First-principles data

- ordered Cd0.6Zn0.4S (space group I-4m2): DFT-r2SCAN volume 22.9 Å³/atom
- ordered W0.8Mo0.2N (space group P-6m2): vdW-DF-C09 volume 10.2 Å³/atom
- AlGa3Se6 (space group Cm): DFT-PBEsol volume 27.4 Å³/atom
- YSi (space group P2_1/m): DFT-PBEsol volume 21.1 Å³/atom
- W5Mo2 (space group R-3m): DFT-PBEsol volume 15.6 Å³/atom
- In4NP3 (space group P-4m2): SG4 volume 22.4 Å³/atom
- TiTaGe2 (space group P2/m): DFT-r2SCAN volume 16.3 Å³/atom
- Ga2Se2Te (space group I41md), -3% uniaxial strain along [001]: DFT-HSE06 volume 28.8 Å³/atom [experiment: unstrained Ga2Se2Te (I41md): volume = 28.26 Å³/atom (diffraction)]